In experiments on ZrTe (P-6m2), the volume is 23.68 Å³/atom (diffraction). sX-LDA predicts that ZrTe (space group I4₁md) has an atomic volume of 23 Å3/atom.

GFN1-xTB (tight binding) gives Si2GeSn (space group Fmm2) (+1.5% uniaxial strain along [001]) an atomic volume of 26 Å3/atom.